Computed values

Formula & Space group & System & Theory & Remark & Result & experiment \\
\hline
LuIn2Bi2As & P-6m2 & at 0.5 GPa & DFT-LDA & - & (V − V0)/V0 -1.569 % & - \\
WMoO6 & P4/mmm & P4/mmm order with 67% unlike pairs & MACE-MPA-0 (machine-learned potential) & - & volume 14.3 Å^3/atom & - \\
SnGe2Si3N8 & Pm & +1% uniaxial strain along [001] & HSE06@PBE & - & computed band gap 3.70 eV & - \\
Ta3Nb2C5 & C2/m & +2% uniaxial strain along [010], other dimensions held & DFT-LDA & - & computed band gap 0.00 eV & - \\
Gd14Pb3P12 & R3 & - & PBE+U & - & magnetic moment 3.61 Bohr magnetons per atom & - \\
Al2TeSe & R3m & - & vdW-DF-C09 & - & formation enthalpy -0.51 eV per atom & - \\
B6P & R-3m & - & GGA-PBE & - & static εr 7.8 & - \\
tetramanganese nitride & Pm-3m & +2.4% biaxial strain in the (111) plane & GGA-PBEsol & doubtful & volume 10.3 Å^3/atom & unstrained Mn4N (Pm-3m): volume 11.57 Å³/atom (diffraction) \\
CaCu5-type LaCu5 & - & - & GGA-PBEsol & - & D(E) averaged from about 0.2 eV below to about 0.2 eV above EF 0.659 states/eV per atom & - \\
2H-germanium & - & +3% uniaxial strain along [11-20], other dimensions held & GFN1-xTB (tight binding) & without LO-TO splitting & highest-frequency Γ mode without LO–TO splitting 220 cm⁻¹ & unstrained Ge (4-layer polytype, P63/mmc): highest zone-centre phonon 299 cm⁻¹ (powder, Raman) \\
Cu2PbO2 & C2/c & +2.25% shear strain between [100] and [010] & DFT-LDA & - & computed direct band gap 0.715 eV & unstrained Cu2PbO2 (C2/c): band gap 1.7 eV (powder, optical measurement) \\
MoSSe & P-6m2 & -2.25% biaxial strain in the (0001) plane & HSE06 hybrid DFT & - & computed direct band gap 1.742 eV & - \\
BaAl2PbO6 & P4/mmm & at 1.5 GPa & LAK & - & D(E) averaged from about 0.2 eV below to about 0.2 eV above EF 0.478 states/eV per atom & - \\
In3P2As & Imm2 & +3% uniaxial strain along [100] & GGA-PBE & - & largest P–ligand distance in the first coordination shell 2.618 angstrom; mean strain normal to the load axis -0.781 % & - \\
Sc2Ge2Se2S3 & P3m1 & +1% biaxial strain in the (0001) plane & rVV10 & - & strain energy 1.556 meV atom⁻¹; average in-plane stress (tensile positive) 1.148 GPa & - \\
KTl2AsO4 & I-42m & - & r2SCAN meta-GGA & - & formation enthalpy -1.36 eV per atom & - \\